First-principles data

We ran hybrid DFT (HSE06) on Lu6Ge4O17 in P2/c, monoclinic and found that its volume is 13.7 Å^3/atom. Experiment gives it a volume of 13.47 Å³/atom (diffraction).

We ran hybrid DFT (HSE06) on K2SrTa2O7 in I4/mmm and found that its calculated lowest direct bandgap is 4.10 eV.